First-principles data

| formula | theory | atomic volume [Å³/atom] | experimental value |
|---|---|---|---|
| WC-type ZrS | MACE-MPA-0 (machine-learned potential) | 18 | ZrS (P4/nmm): volume 19.88 Å³/atom (diffraction) |